DFT results

According to r2SCAN meta-GGA, Ba2ZrTiO6 (space group Fm-3m) has a mean electronic relative permittivity of 5.128, a long-wavelength refractive index (mean over directions) of 2.265 and a birefringence (extraordinary less ordinary index) of 0.000.
According to PBE+D3(BJ), antimony orthophosphate (space group P2$_1$/m, monoclinic) has a mean electronic relative permittivity of 3.837 and a long-wavelength refractive index (mean over directions) of 1.959.
According to DFT (PBE), NbCu$_3$Se$_2$S$_2$ (space group Cmm2, orthorhombic) has a mean electronic relative permittivity of 6.867 and a long-wavelength refractive index (mean over directions) of 2.620.
At the DFT (PBEsol) level, HfZrGeSiO8 (space group I-4) shows a mean electronic relative permittivity of 4.633, a long-wavelength refractive index (mean over directions) of 2.152 and a birefringence (extraordinary less ordinary index) of -0.040.
At the DFT (PBE) level, Lu$_3$LaO$_4$Cl$_4$ (space group I4mm, tetragonal) shows a mean electronic relative permittivity of 3.866, a long-wavelength refractive index (mean over directions) of 1.966 and a birefringence (extraordinary less ordinary index) of -0.182.
According to DFT (PBE), GaAl$_3$N$_4$ (space group P$\bar{4}$3m, cubic) has a mean electronic relative permittivity of 4.911.
According to DFT (PBE), PbSnCa$_4$O$_8$ (space group P2/m, monoclinic) has a mean electronic relative permittivity of 4.324 and a long-wavelength refractive index (mean over directions) of 2.079.
At the DFT (PBEsol) level, SnHfO$_4$ (space group Pmma, orthorhombic) shows a mean electronic relative permittivity of 3.038 and a long-wavelength refractive index (mean over directions) of 1.743.
At the DFT (PBE) level, ZnMg$_3$S$_4$ (space group P$\bar{4}$3m, cubic) shows a mean electronic relative permittivity of 4.438, a long-wavelength refractive index (mean over directions) of 2.107 and a birefringence (extraordinary less ordinary index) of 0.000.
According to DFT (PBE), sodium hydride (space group Fm$\bar{3}$m, cubic) has a mean electronic relative permittivity of 3.116.
At the r2SCAN meta-GGA level, Rb$_2$O$_6$IBr (space group R3m, rhombohedral) shows a mean electronic relative permittivity of 2.969, a long-wavelength refractive index (mean over directions) of 1.723 and a birefringence (extraordinary less ordinary index) of -0.131.
At the DFT (PBEsol) level, Zn$_4$Te$_3$Se (space group P$\bar{4}$3m, cubic) (remark: doubtful) shows a mean electronic relative permittivity of 8.797.
At the DFT (PBE) level, BiNaO$_2$ (space group C2/c, monoclinic) (remark: doubtful) shows a mean electronic relative permittivity of 5.281 and a long-wavelength refractive index (mean over directions) of 2.298.
According to DFT (PBEsol), rock-salt RbF (space group Fm-3m) has a mean electronic relative permittivity of 2.141, a long-wavelength refractive index (mean over directions) of 1.463 and a birefringence (extraordinary less ordinary index) of 0.000. In the lab, RbF (Fm-3m) shows an electronic permittivity of 1.93 (NaCl structure, 290 K) and a refractive index of 1.396 (at 589 nm, 298 K).
According to DFT (PBEsol), gamma-trisilicon tetranitride has a mean electronic relative permittivity of 5.352. Experimentally, Si3N4 (P63/m) has an electronic permittivity of 4.
At the DFT (PBE) level, AgK$_2$SbCl$_6$ (space group Fm$\bar{3}$m, cubic) shows a mean electronic relative permittivity of 4.250, a long-wavelength refractive index (mean over directions) of 2.062 and a birefringence (extraordinary less ordinary index) of 0.000.